## SiSn (Cm), at 1.5 GPa
HSEsol results
remark: doubtful
theoretical band gap: 0.3 eV

## Rh₈PdPt (P4/m, No. 83)
DFT-PBEsol results
formation energy: 0.0 eV/atom

## wurtzite GaN (P63mc)
HISS results
theoretical band gap: 4.0 eV
measured: band gap 3.39 eV (300 K)

## TiPt₂Se₄Te₂ (P3̄m1, No. 164), +1% strain applied along the [112̄0] axis
HSE06+D3(BJ) results
magnetic moment: 0.1 μB/atom

## NaSrIrH₆ (F4̄3m, No. 216)
DFT-r2SCAN results
theoretical smallest direct gap: 3.756 eV

## Ba2Ag5BiS6 (C2/m)
DFT-PBEsol results
electron effective mass: 0.58 m_e

## Mg6Au2Pd (P-3m1)
DFT-PBEsol results
volume: 18 Å³/atom

## Cd₅ZnSSe₅ (R3, No. 146), (0001)-plane biaxial strain: -1%
DFT-r2SCAN results
remark: without LO-TO splitting
highest zone-center phonon: 273 cm-1

## Heusler FeCo₂Ge (Fm3̄m, No. 225)
WC results
magnetic moment: 1.4 μB/atom
measured: saturation moment per atom 1.385 μB (full-Heusler)

## Mg₃Hf₂TiIr₃Al₃ (Imm2, No. 44), (001)-plane biaxial strain: +1.5%
DFT-HSE06 results
theoretical smallest direct gap: 1.746 eV

## AuGeP (R3m, No. 160)
PET-OMAD-S (machine-learned potential) results
shear modulus (Hill average): 28.38 GPa
Young's modulus (Hill average): 75.30 GPa
elastic constant C11: 91.90 GPa
elastic constant C12: 27.71 GPa
elastic constant C13: 50.02 GPa
elastic constant C33: 328.2 GPa

## Sr₃CaBr₈ (I4/mmm, No. 139), under uniaxial strain of +3% in the [001] direction, other dimensions fixed
DFT-r2SCAN results
remark: without LO-TO splitting
highest zone-center phonon: 150 cm-1

## La6As2SbBiP2 (C2/m)
DFT-r2SCAN results
mean distance from Bi to its 6 nearest neighbours: 3.207 Å
mean distance from P to its 6 nearest neighbours: 3.111 Å

## TaNbRuCu (P2/m)
optB88-vdW results
remark: doubtful: it includes the strain energy of another functional's geometry
formation energy: -0.1 eV/atom

## MoVS₄ (P6̄m2, No. 187)
r²SCAN+rVV10 results
formation energy: -1.1 eV/atom

## TiAlO₃ (R3̄, No. 148)
MACE-MPA-0 (machine-learned potential) results
remark: without LO-TO splitting
highest zone-center phonon: 693 cm-1

## RbCdBiBr₃Cl₃ (P1, No. 1)
DFT-HSE06 results
volume: 37 Å³/atom

## strontium metaborate (SrB₂O₄) (Cccm, No. 66)
B3LYP results
lowest optical phonon at the zone centre (negative if imaginary): 52.46 cm⁻¹

## Sc₂AlGaN₄ (C2/m, No. 12)
r²SCAN+D3(BJ)-ATM+SOC results
theoretical smallest direct gap: 2.058 eV

## Zr₃InC (Pm3̄m, No. 221)
DFT-HSE06 results
bulk modulus: 144 GPa

## Rh₅Ni (P4/mmm, No. 123)
DFT-r2SCAN results
density of states within about 0.2 eV of the Fermi level: 1.339 states/eV per atom

## Ca2Zn2Sb2O (P63/mmc)
DFT-PBEsol results
formation energy: -1.1 eV/atom

## Sc₂SeS (R3m, No. 160)
DFT-r2SCAN results
formation energy: -2.0 eV/atom

## RuPtGa₂ (Fm3̄m, No. 225)
DFT-r2SCAN results
resistivity at 300 K: 14 μΩ cm